crystal & space group & system & functional & result & measured \\
\hline
wurtzite ZnS & P63mc & -0.8% biaxial strain in the (0001) plane & DFT-PBEsol & cell parameter a 3.753 Å; c lattice constant 6.244 Å; calculated density 4.249 g cm⁻³; average nearest-neighbor distance ⟨dNN⟩ 2.311 Å; minimum distance from Zn to its nearest neighbors 2.311 Å; d_max from Zn to its first coordination shell 2.320 Å & unstrained ZnS (wurtzite 2H, P63mc): density = 4.09 g/cm³ (X-ray density); unstrained ZnS (wurtzite, P63mc): a = 3.85, c = 6.29 Å \\
Co2ZrSi2 & I4/mmm & under biaxial strain of +3% in the (001) plane & DFT-PBEsol & cell parameter a 3.814 Å; c lattice constant 9.352 Å; calculated density 6.475 g cm⁻³; average nearest-neighbor distance ⟨dNN⟩ 2.378 Å; minimum distance from Co to its nearest neighbors 2.237 Å; d_max from Co to its first coordination shell 2.237 Å & - \\
ordered AlAs0.5Sb0.5 & R3m & under biaxial strain of +1.5% in the (0001) plane & DFT-PBE & cell parameter a 4.293 Å; c lattice constant 20.62 Å; calculated density 3.794 g cm⁻³; average nearest-neighbor distance ⟨dNN⟩ 2.556 Å; minimum distance from Sb to its nearest neighbors 2.658 Å; d_max from Sb to its first coordination shell 2.692 Å & - \\
MgGeO3 ilmenite & - & at 3 gigapascals & DFT-PBEsol & cell parameter a 4.939 Å; c lattice constant 13.66 Å; calculated density 5.004 g cm⁻³; average nearest-neighbor distance ⟨dNN⟩ 1.893 Å; minimum distance from Ge to its nearest neighbors 1.864 Å; d_max from Ge to its first coordination shell 1.953 Å & MgGeO3 (R-3) at ambient pressure: a = 4.937, c = 13.741 Å (298 K, X-ray powder diffraction); MgGeO3 (ilmenite, R-3) at ambient pressure: density = 4.97 g/cm³ \\
Cd2MnV2O8 & Cmce & - & PBE+U & cell parameter a 6.492 Å; cell parameter along the b axis 12.41 Å; c lattice constant 8.773 Å & - \\
Ag4InBi & P-6m2 & at 8 gigapascals & DFT-PBE & cell parameter a 4.820 Å; c lattice constant 5.858 Å; calculated density 10.64 g cm⁻³; average nearest-neighbor distance ⟨dNN⟩ 2.797 Å; average first-shell bond length around the Ag site 2.992 Å & - \\
NbW3S7Se & Pm & +2% uniaxial strain parallel to [100] & PBE+D3(BJ) & cell parameter a 5.667 Å; cell parameter along the b axis 3.195 Å; c lattice constant 12.03 Å; calculated density 7.227 g cm⁻³; average nearest-neighbor distance ⟨dNN⟩ 2.426 Å; minimum distance from Se to its nearest neighbors 2.533 Å & - \\
Cr3Ag4CuO8 & P2 & - & PBE+U & cell parameter a 5.285 Å; cell parameter along the b axis 5.963 Å; c lattice constant 6.360 Å; β angle of the conventional unit cell 110.3 degrees & - \\
Li3Cr3FeO8 & P-1 & - & PBE+U & cell parameter a 5.890 Å; cell parameter along the b axis 5.907 Å; c lattice constant 5.958 Å & - \\
Pb2ZrNbO6 & P4/mmm & - & DFT-PBEsol & cell parameter a 5.786 Å; c lattice constant 4.094 Å; calculated density 8.416 g cm⁻³; average nearest-neighbor distance ⟨dNN⟩ 2.191 Å; minimum distance from Pb to its nearest neighbors 2.893 Å; d_max from Pb to its first coordination shell 2.894 Å & - \\
Ga3Al4P2As5 & Cm & under biaxial strain of -2% in the (010) plane & DFT-PBEsol & cell parameter a 16.94 Å; cell parameter along the b axis 4.020 Å; c lattice constant 9.520 Å; calculated density 4.163 g cm⁻³; average nearest-neighbor distance ⟨dNN⟩ 2.385 Å; minimum distance from As to its nearest neighbors 2.413 Å & - \\
Pd2CuSn & P-6m2 & - & DFT-PBEsol & cell parameter a 3.843 Å; c lattice constant 5.509 Å; calculated density 9.310 g cm⁻³; average nearest-neighbor distance ⟨dNN⟩ 2.599 Å & Pd2CuSn (cabriite): density = 10.7 g/cm³ \\
Ce2CdHgO6 & R32 & - & DFT-PBEsol & cell parameter a 5.833 Å; c lattice constant 15.36 Å; calculated density 7.587 g cm⁻³; average nearest-neighbor distance ⟨dNN⟩ 2.178 Å; minimum distance from O to its nearest neighbors 2.142 Å; d_max from O to its first coordination shell 2.252 Å & - \\
NaLaHf2O6 & Fm-3m & - & DFT-r2SCAN & cell parameter a 8.151 Å; calculated density 7.541 g cm⁻³; average nearest-neighbor distance ⟨dNN⟩ 2.207 Å & - \\
PdNi & Pmmn & - & DFT-PBEsol & cell parameter a 2.652 Å; cell parameter along the b axis 3.591 Å; c lattice constant 5.307 Å; calculated density 10.85 g cm⁻³; average nearest-neighbor distance ⟨dNN⟩ 2.509 Å & - \\
ordered Mg0.5Cd0.25Zn0.25O & C2/m & - & DFT-PBEsol & cell parameter a 10.72 Å; cell parameter along the b axis 6.205 Å; c lattice constant 7.574 Å; calculated density 5.742 g cm⁻³; average nearest-neighbor distance ⟨dNN⟩ 2.149 Å; β angle of the conventional unit cell 90.16 degrees & - \\
FePd & R-3m & - & DFT-PBEsol & cell parameter a 2.675 Å; c lattice constant 12.87 Å; calculated density 10.14 g cm⁻³; average nearest-neighbor distance ⟨dNN⟩ 2.642 Å & - \\
α-Si3N4 & P31c & -1.2% biaxial strain in the (0001) plane & DFT-PBEsol & cell parameter a 7.678 Å; c lattice constant 5.674 Å; calculated density 3.216 g cm⁻³; average nearest-neighbor distance ⟨dNN⟩ 1.724 Å; minimum distance from Si to its nearest neighbors 1.719 Å; d_max from Si to its first coordination shell 1.747 Å & unstrained Si3N4 (alpha, P31c): a = 7.766, c = 5.6 Å; unstrained Si3N4 (α, P31c): density = 3.19 g/cm³ (powder, X-ray density, X-ray diffraction) \\
orthorhombic-I HfO2 & Pbca & +0.8% biaxial strain in the (100) plane & DFT-PBEsol & cell parameter a 5.098 Å; cell parameter along the b axis 5.291 Å; c lattice constant 10.15 Å; calculated density 10.21 g cm⁻³; average nearest-neighbor distance ⟨dNN⟩ 2.089 Å; minimum distance from O to its nearest neighbors 2.047 Å & HfO2 (Pbca): a = 5.06, b = 10.017, c = 5.228 Å (diffraction, on the paper's own axes); unstrained HfO2 (phase not stated): density = 10.108 g/cm³ (X-ray diffraction) \\
TiRu3Al6 & Amm2 & - & DFT-r2SCAN & cell parameter a 4.354 Å; cell parameter along the b axis 4.352 Å; c lattice constant 14.86 Å; calculated density 6.048 g cm⁻³; average nearest-neighbor distance ⟨dNN⟩ 2.567 Å; minimum distance from Ti to its nearest neighbors 2.660 Å & - \\
LuLaRu6Si4 & P6/mmm & at 4.5 gigapascals & DFT-r2SCAN & cell parameter a 5.526 Å; c lattice constant 7.189 Å; calculated density 9.018 g cm⁻³; average nearest-neighbor distance ⟨dNN⟩ 2.525 Å; minimum distance from Lu to its nearest neighbors 3.191 Å; d_max from Lu to its first coordination shell 3.595 Å & - \\
K3VB2O6 & Pnnm & - & PBE+U & cell parameter a 6.628 Å; cell parameter along the b axis 9.099 Å; c lattice constant 5.312 Å & - \\
CuZn4As3 & P-6m2 & - & DFT-PBEsol & cell parameter a 4.407 Å; c lattice constant 8.316 Å; calculated density 6.529 g cm⁻³; average nearest-neighbor distance ⟨dNN⟩ 2.583 Å & - \\
ordered HgS0.25Se0.75 & P3m1 & - & DFT-r2SCAN & cell parameter a 4.332 Å; c lattice constant 14.19 Å; calculated density 7.714 g cm⁻³; average nearest-neighbor distance ⟨dNN⟩ 2.639 Å; minimum distance from Hg to its nearest neighbors 2.577 Å; d_max from Hg to its first coordination shell 2.695 Å & - \\
WFe & Cmmm & -1% uniaxial strain parallel to [001] & DFT-PBEsol & cell parameter a 3.147 Å; cell parameter along the b axis 4.185 Å; c lattice constant 4.039 Å; calculated density 14.96 g cm⁻³; average nearest-neighbor distance ⟨dNN⟩ 2.560 Å; minimum distance from Fe to its nearest neighbors 2.560 Å & - \\
Co3NiC2 & Pm & -1.2% biaxial strain in the (001) plane & DFT-PBEsol & cell parameter a 4.241 Å; cell parameter along the b axis 2.808 Å; c lattice constant 4.440 Å; calculated density 8.153 g cm⁻³; average nearest-neighbor distance ⟨dNN⟩ 1.865 Å; minimum distance from Ni to its nearest neighbors 1.912 Å & - \\
ordered PdGe0.5Si0.5 & Pmc21 & - & DFT-PBEsol & cell parameter a 3.519 Å; cell parameter along the b axis 6.145 Å; c lattice constant 5.620 Å; calculated density 8.568 g cm⁻³; average nearest-neighbor distance ⟨dNN⟩ 2.452 Å; minimum distance from Si to its nearest neighbors 2.419 Å & - \\
Tl3AsSe3 & R3m & - & DFT-PBEsol & cell parameter a 9.783 Å; c lattice constant 7.056 Å; calculated density 7.879 g cm⁻³; average nearest-neighbor distance ⟨dNN⟩ 2.719 Å & a = 9.8, c = 7.08 Å, density = 7.83 g/cm³ \\
ordered CuGa0.5Al0.5O2 & C2/m & under biaxial strain of -1.5% in the (001) plane & DFT-PBE & cell parameter a 11.43 Å; cell parameter along the b axis 2.901 Å; c lattice constant 5.161 Å; calculated density 5.627 g cm⁻³; average nearest-neighbor distance ⟨dNN⟩ 1.880 Å; minimum distance from Ga to its nearest neighbors 1.982 Å & - \\
ordered MoSSe0.5Te0.5 & P3m1 & - & PBE+D3(BJ) & cell parameter a 3.264 Å; c lattice constant 12.57 Å; calculated density 6.621 g cm⁻³; average nearest-neighbor distance ⟨dNN⟩ 2.480 Å; minimum distance from Mo to its nearest neighbors 2.404 Å; d_max from Mo to its first coordination shell 2.707 Å & - \\
NbNiSi & F-43m & at 1.5 gigapascals & DFT (LDA) & cell parameter a 5.554 Å; calculated density 6.966 g cm⁻³; average nearest-neighbor distance ⟨dNN⟩ 2.405 Å; minimum distance from Nb to its nearest neighbors 2.405 Å; d_max from Nb to its first coordination shell 2.405 Å; volume change -0.741 % & - \\
MnFe3 & C2/m & +4.5% uniaxial strain parallel to [001] & DFT-PBE & cell parameter a 4.337 Å; cell parameter along the b axis 2.451 Å; c lattice constant 8.577 Å; calculated density 8.180 g cm⁻³; average nearest-neighbor distance ⟨dNN⟩ 2.451 Å; minimum distance from Fe to its nearest neighbors 2.451 Å & - \\